Task: estimate the SevenNet-0 (machine-learned potential) result for CdZn2SSe2 (space group #156).
Answer: volume 24 Å³ per atom

Task: estimate the DFT-LDA result for intermetallic Ru2RhAgAl4 (space group #166).
Answer: average DOS within approximately ±0.2 eV of the Fermi level 0.365 states/eV per atom

As measured, unstrained LiGaTe2 (chalcopyrite, I-42d) has a band gap of 2.31 eV.
Q: What does optB88-vdW give for lithium gallium telluride (space group #160) (on the lattice of LiInTe2)?
A: The calculated VBM–CBM gap is 0.0 eV.

Q: What does r²SCAN give for Ge2As2Te5 (space group #164)?
A: The calculated VBM–CBM gap is 0.3 eV.

Task: estimate the MACE-MPA-0 (machine-learned potential) result for lithium rubidium sulfate (space group #173) (remark: without LO-TO splitting).
Answer: ω_max(Γ) 1115 cm⁻¹

Q: What does PBE0@PBE give for α-Sr3P2O8 (space group #166) (+1% uniaxial strain along [11-20])?
A: The calculated VBM–CBM gap is 8.2 eV.

Q: What does PET-MAD-S 1.6 (machine-learned potential) give for V2Se5 (space group I4/mmm) (at 6 GPa)?
A: The volume is 21 Å³ per atom.

Q: What does GGA-PBE give for C54 titanium disilicide (+1.5% uniaxial strain along [010])?
A: The average DOS within approximately ±0.2 eV of the Fermi level is 0.365 states/eV per atom.

Task: estimate the DFT-LDA result for sodium carbide (space group #142).
Answer: elastic modulus C33 65.27 GPa, elastic modulus C44 14.81 GPa, νH 0.295, vL (polycrystal) 5.898 km s⁻¹, transverse wave speed cT in a polycrystalline solid 3.179 km s⁻¹ and Debye temperature from elastic wave velocities 414.5 K

Task: estimate the GGA-PBE result for Sc2TiFeO6 (scandium titanium iron oxide) (space group #38).
Answer: volume 17 Å³ per atom

In the lab, unstrained SnO2 (rutile (cassiterite), P42/mnm) shows a highest zone-centre phonon of 773 cm⁻¹ (Raman).
Q: What does rigid-ion Morse (force field) give for rutile SnO2 (space group P42/mnm) (-1.2% biaxial strain in the (110) plane) (remark: without LO-TO splitting)?
A: The ω_max(Γ) is 882 cm⁻¹.

Q: What does PBEsol+SOC give for orthorhombic Ag3Sn (remark: doubtful: the k-mesh, or the interpolation on it, may be too coarse)?
A: The average DOS within approximately ±0.2 eV of the Fermi level is 0.263 states/eV per atom.

Task: estimate the GGA-PBE result for Ba4Zr3SnO12 (barium zirconium tin oxide) (space group #229).
Answer: direction-averaged hole mass mh (harmonic mean) 1.202 m₀

Task: estimate the LDA (VWN) result for a sheet of MoZrSe4 (molybdenum zirconium selenide) (on the lattice of MoReSe4).
Answer: calculated VBM–CBM gap 0.0 eV

In the lab, BP (F-43m) shows a formation enthalpy of -115 kJ/mol (give or take 0.024, from β-rhombohedral boron and white phosphorus, at 298 K, by fluorine combustion calorimetry).
Q: What does r²SCAN+rVV10 give for boron phosphide (space group #42)?
A: The heat of formation is -0.1 eV atom⁻¹.

In experiments on unstrained Au5Sn (R32), the volume is 17.88 Å³/atom (diffraction).
Task: estimate the GGA-PBE result for zeta′-Au5Sn (-2% uniaxial strain along [11-20]).
Answer: volume 19 Å³ per atom

Q: What does GGA-PBEsol give for cubic antiperovskite Ba3NAs?
A: The volume is 31 Å³ per atom.

Q: What does GGA-PBEsol give for Pb2SeTe (space group R3m)?
A: The volume is 40 Å³ per atom.

Q: What does r²SCAN+rVV10 give for GeSi6C7 (space group R3m)?
A: The average DOS within approximately ±0.4 eV of the Fermi level is 0.191 states/eV per atom.

Q: What does MACE-MPA-0 (machine-learned potential) give for ordered Ba0.5Sr0.5NbO3 (space group #225) (-2.25% biaxial strain in the (001) plane)?
A: The elastic strain energy is 16.59 meV atom⁻¹ and the mean in-plane stress σ∥ (positive = tensile) is -9.033 GPa.

Q: What does RPBE give for silver indium sulfide (space group #156) (on the lattice of AgInSe2) (remark: doubtful)?
A: The mean carrier speed at the Fermi energy is 2.233 10⁵ m/s.

Task: estimate the GGA-PBEsol result for LuInGa2O6 (lutetium indium gallium oxide) (space group #146) (-0.8% biaxial strain in the (0001) plane).
Answer: elastic strain energy 1.833 meV atom⁻¹ and mean in-plane stress σ∥ (positive = tensile) -3.014 GPa

Q: What does MACE-MPA-0 (machine-learned potential) give for Fe5Rh4Cu (space group P4/m)?
A: The elastic modulus C44 is 109.0 GPa, the νH is 0.382, the vL (polycrystal) is 5.171 km s⁻¹, the transverse wave speed cT in a polycrystalline solid is 2.258 km s⁻¹ and the Debye temperature from elastic wave velocities is 319.1 K.

Q: What does LDA (VWN) give for intermetallic AgPbSn (space group #69)?
A: The average DOS within approximately ±0.2 eV of the Fermi level is 0.403 states/eV per atom.

Q: What does DFT-LDA give for SbGaSe2Te (space group #12)?
A: The average DOS within approximately ±0.2 eV of the Fermi level is 0.308 states/eV per atom.

Task: estimate the GGA-PBEsol result for intermetallic CoAu2AgSn4 (space group #10) (+0.5% uniaxial strain along [010]).
Answer: length of lattice vector a 5.406 Å, unit-cell edge length b 4.174 Å, unit-cell edge length c 7.328 Å, theoretical density 10.40 g/cm^3, mean nearest-neighbour distance 2.651 Å and minimum first-shell distance around Ag 2.703 Å

Q: What does PET-OMat-S (machine-learned potential) give for ordered NaAuSe0.5Te0.5 (space group #99)?
A: The heat of formation is -0.4 eV atom⁻¹.

Task: estimate the DFT-LDA result for RbBH8O7 (space group #2).
Answer: calculated minimum direct band gap 3.757 eV

Q: What does HSE06@PBE give for ordered InCl0.5I0.5 (space group #123)?
A: The calculated minimum direct band gap is 1.269 eV.

Task: estimate the GGA-PBE result for intermetallic TiWRu2 (space group #123) (-3% biaxial strain in the (001) plane).
Answer: volume 14 Å³ per atom

Task: estimate the SCAN result for intermetallic PtNi3Al4 (space group #6).
Answer: average DOS within approximately ±0.2 eV of the Fermi level 0.340 states/eV per atom

Q: What does MACE-MPA-0 (machine-learned potential) give for WZrC2 (space group P3m1)?
A: The volume is 14 Å³ per atom.